MoSeTe (P$\bar{6}$m2, #187) by PET-MAD-S 1.6+D3(BJ) (machine-learned potential) → modulus of rigidity (Hill average) 29.28 GPa, Hill Young's modulus E$_H$ 69.71 GPa, C11 140.4 GPa, C12 16.36 GPa, C13 11.24 GPa, C33 39.04 GPa
WTaFe$_2$ (Fm$\bar{3}$m, #225) by SevenNet-l3i5 (machine-learned potential) → modulus of rigidity (Hill average) 28.13 GPa, Hill Young's modulus E$_H$ 81.00 GPa, C11 228.3 GPa, C12 222.1 GPa, C44 79.33 GPa, ν$_{VRH}$ 0.440
B1 InN by MACE-MPA-0 (machine-learned potential) → modulus of rigidity (Hill average) 94.10 GPa, Hill Young's modulus E$_H$ 238.5 GPa, C11 275.3 GPa, C12 118.7 GPa, C44 106.4 GPa, ν$_{VRH}$ 0.267
Hg5STe4 (R3m) by Stillinger-Weber (force field) → modulus of rigidity (Hill average) 15.48 GPa, Hill Young's modulus E$_H$ 41.79 GPa, C11 69.23 GPa, C12 36.70 GPa, C13 33.42 GPa, C33 71.71 GPa
Cd$_2$ZnS$_3$ (Imm2, #44) by GGA-PBEsol → modulus of rigidity (Hill average) 21.86 GPa, Hill Young's modulus E$_H$ 59.11 GPa, ν$_{VRH}$ 0.352, longitudinal sound velocity v$_l$ (polycrystalline) 4.519 km/s, transverse acoustic velocity v$_T$ in polycrystalline form 2.158 km/s
rocksalt SnSe by r²SCAN → modulus of rigidity (Hill average) 32.61 GPa, Hill Young's modulus E$_H$ 81.57 GPa, C11 139.3 GPa, C12 12.11 GPa, C44 20.14 GPa, ν$_{VRH}$ 0.251; vs measured: SnSe (Pnma): shear modulus = 9.7 GPa (ultrasonic pulse echo); SnSe (α, Pnma): Young's modulus = 39 GPa, Poisson's ratio = 0.22
NaLiS$_2$ (P6$_3$/mmc, #194) by SevenNet-l3i5+D3(BJ) (machine-learned potential) → modulus of rigidity (Hill average) 6.00 GPa, Hill Young's modulus E$_H$ 17.15 GPa, C11 62.19 GPa, C12 31.71 GPa, C13 25.74 GPa, C33 75.78 GPa
1T-PtS$_2$ by r2SCAN+D3(BJ) → modulus of rigidity (Hill average) 36.51 GPa, Hill Young's modulus E$_H$ 88.38 GPa, C11 215.1 GPa, C12 63.86 GPa, C13 27.16 GPa
HfTiGe2 (P21/m) by PET-MAD-S 1.6 (machine-learned potential) → modulus of rigidity (Hill average) 62.09 GPa, Hill Young's modulus E$_H$ 158.7 GPa, ν$_{VRH}$ 0.278, longitudinal sound velocity v$_l$ (polycrystalline) 4.740 km/s, transverse acoustic velocity v$_T$ in polycrystalline form 2.628 km/s, θ$_D$ from elastic constants 337.9 K
CSiO$_4$ (F$\bar{4}$3m, #216) by DFT-LDA → modulus of rigidity (Hill average) 67.48 GPa, Hill Young's modulus E$_H$ 180.7 GPa, C11 239.7 GPa, C12 161.1 GPa, C44 96.92 GPa
Al$_4$PAs$_2$Sb (Cm, #8) by PET-OMat-S (machine-learned potential) → modulus of rigidity (Hill average) 36.99 GPa, Hill Young's modulus E$_H$ 93.11 GPa
PbSe (Cmcm, #63) by vdW-DF-cx → modulus of rigidity (Hill average) 14.51 GPa, Hill Young's modulus E$_H$ 38.85 GPa, relative energy (rocksalt phase = 0) 50.03 meV/atom, ν$_{VRH}$ 0.339; vs measured: PbSe (Fm-3m): shear modulus = 25.4 GPa, Poisson's ratio = 0.28; PbSe (rock salt, Fm-3m): Young's modulus = 65.2 GPa (ultrasonic sound velocity)
TaNbN$_2$ (Fdd2, #43) by MACE-MPA-0 (machine-learned potential) → modulus of rigidity (Hill average) 177.0 GPa, Hill Young's modulus E$_H$ 453.4 GPa, maximum phonon frequency at Γ (simulation cell) 631.5 cm^-1, ΔE relative to the Pmma configuration -3.591 meV/atom, ν$_{VRH}$ 0.281, longitudinal sound velocity v$_l$ (polycrystalline) 7.080 km/s
B$_4$N$_3$P (Cm, #8) by PET-OMat-S (machine-learned potential) → modulus of rigidity (Hill average) 237.9 GPa, Hill Young's modulus E$_H$ 552.6 GPa, ν$_{VRH}$ 0.161, hardness (Vickers, empirical estimate) 35.93 GPa, longitudinal sound velocity v$_l$ (polycrystalline) 13.41 km/s, transverse acoustic velocity v$_T$ in polycrystalline form 8.522 km/s
NbWV$_2$Ge$_8$ (Pmmm, #47) by PET-OMAD-S (machine-learned potential) → modulus of rigidity (Hill average) 109.2 GPa, Hill Young's modulus E$_H$ 263.1 GPa
Sr$_2$TiNbS$_6$ (P4/mmm, #123) by SevenNet-0 (machine-learned potential) → modulus of rigidity (Hill average) 24.67 GPa, Hill Young's modulus E$_H$ 65.24 GPa, C11 121.3 GPa, C12 34.47 GPa, C13 31.64 GPa, C33 112.9 GPa
ScInN$_2$ (C2/m, #12) by SevenNet-l3i5+D3(BJ) (machine-learned potential) → modulus of rigidity (Hill average) 99.55 GPa, Hill Young's modulus E$_H$ 254.6 GPa, ν$_{VRH}$ 0.279, longitudinal sound velocity v$_l$ (polycrystalline) 7.071 km/s, transverse acoustic velocity v$_T$ in polycrystalline form 3.917 km/s, θ$_D$ from elastic constants 567.2 K
Ca$_2$BiTaO$_6$ (P2$_1$/c, #14) by SevenNet-l3i5 (machine-learned potential) → modulus of rigidity (Hill average) 53.48 GPa, Hill Young's modulus E$_H$ 137.3 GPa, ν$_{VRH}$ 0.284, longitudinal sound velocity v$_l$ (polycrystalline) 5.178 km/s, transverse acoustic velocity v$_T$ in polycrystalline form 2.844 km/s, θ$_D$ from elastic constants 389.6 K
BiTaF$_8$ (Cmmm, #65) by PET-MAD-S 1.6+D3(BJ) (machine-learned potential) → modulus of rigidity (Hill average) 18.70 GPa, Hill Young's modulus E$_H$ 50.30 GPa, ν$_{VRH}$ 0.345
Fe$_5$Cu$_3$ (I4/mmm, #139) by MACE-MPA-0 (machine-learned potential) → modulus of rigidity (Hill average) 57.33 GPa, Hill Young's modulus E$_H$ 153.4 GPa, C11 280.0 GPa, C12 63.48 GPa, C13 130.3 GPa, C33 208.6 GPa
HfC (Fm$\bar{3}$m, #225), in the unit cell of NbC by MACE-MPA-0 (machine-learned potential) → modulus of rigidity (Hill average) 252.9 GPa, Hill Young's modulus E$_H$ 621.9 GPa, C11 789.6 GPa, C12 180.1 GPa, C44 223.2 GPa; vs measured: unstrained HfC (B1 NaCl, Fm-3m): C11 = 500 GPa (298 K), C12 = 114 GPa (298 K), C44 = 180 GPa (298 K); unstrained HfC (Fm-3m): shear modulus = 193 GPa (polycrystal, 298 K, C/Hf 0.967, adjusted to zero porosity), Young's modulus = 461 GPa (room-temperature experiment of Brown et al. 1966)
SnSi$_7$ (P$\bar{4}$3m, #215) by GGA-PBE → modulus of rigidity (Hill average) 53.60 GPa, Hill Young's modulus E$_H$ 131.0 GPa, C11 133.3 GPa, C12 51.30 GPa, C44 64.13 GPa
GeSSe (P3m1, #156) by optB88-vdW → modulus of rigidity (Hill average) 19.63 GPa, Hill Young's modulus E$_H$ 50.19 GPa, C11 116.6 GPa, C12 38.22 GPa, C13 17.28 GPa, C33 32.90 GPa
Pd$_4$GeSi (C2/m, #12) by MACE-MPA-0 (machine-learned potential) (remark: doubtful) → modulus of rigidity (Hill average) 34.89 GPa, Hill Young's modulus E$_H$ 96.02 GPa, ν$_{VRH}$ 0.376, longitudinal sound velocity v$_l$ (polycrystalline) 4.428 km/s, transverse acoustic velocity v$_T$ in polycrystalline form 1.975 km/s, θ$_D$ from elastic constants 261.7 K
CaNb$_2$O$_6$ (Fm$\bar{3}$m, #225) by GGA-PBE → modulus of rigidity (Hill average) 99.83 GPa, Hill Young's modulus E$_H$ 254.7 GPa, C12 75.10 GPa, C44 68.45 GPa, ν$_{VRH}$ 0.276, longitudinal sound velocity v$_l$ (polycrystalline) 8.627 km/s
PdNiSi2 (Pmn21) by MACE-MPA-0 (machine-learned potential) → modulus of rigidity (Hill average) 66.63 GPa, Hill Young's modulus E$_H$ 175.4 GPa
RhCuAl$_3$ (P$\bar{3}$m1, #164) by SevenNet-l3i5 (machine-learned potential) → modulus of rigidity (Hill average) 39.88 GPa, Hill Young's modulus E$_H$ 108.4 GPa, C11 175.3 GPa, C12 101.7 GPa, C13 89.61 GPa, C33 252.1 GPa
zincblende SiGe (F$\bar{4}$3m, #216) by r²SCAN → modulus of rigidity (Hill average) 63.73 GPa, Hill Young's modulus E$_H$ 153.3 GPa, total-energy difference E − E_Pmma 7.49 meV/atom, ν$_{VRH}$ 0.203, hardness (Vickers, empirical estimate) 9.623 GPa
Fe$_2$PtNi$_5$ (P4/mmm, #123) by EAM (force field) → modulus of rigidity (Hill average) 63.68 GPa, Hill Young's modulus E$_H$ 170.3 GPa, C11 218.5 GPa, C12 158.3 GPa, C13 153.7 GPa, C33 203.0 GPa
MoRu2Al (Fm-3m), on the lattice of NbRu2Al by PET-OMat-S (machine-learned potential) → modulus of rigidity (Hill average) 57.49 GPa, Hill Young's modulus E$_H$ 156.8 GPa, C11 237.6 GPa, C12 169.4 GPa, C44 81.60 GPa, ν$_{VRH}$ 0.364
ZrTiCr$_2$N$_4$ (P2/m, #10) by MACE-MPA-0 (machine-learned potential) → modulus of rigidity (Hill average) 93.78 GPa, Hill Young's modulus E$_H$ 246.7 GPa, ν$_{VRH}$ 0.315, longitudinal sound velocity v$_l$ (polycrystalline) 7.364 km/s, transverse acoustic velocity v$_T$ in polycrystalline form 3.826 km/s, θ$_D$ from elastic constants 597.9 K
Ru$_4$GeC$_3$ (R3m, #160) by PET-MAD-S 1.6 (machine-learned potential) (remark: doubtful: it relaxed to a cell whose proportions differ from the given one's by over 8%) → modulus of rigidity (Hill average) 17.83 GPa, Hill Young's modulus E$_H$ 51.64 GPa, ν$_{VRH}$ 0.448, longitudinal sound velocity v$_l$ (polycrystalline) 4.817 km/s, transverse acoustic velocity v$_T$ in polycrystalline form 1.479 km/s, θ$_D$ from elastic constants 213.0 K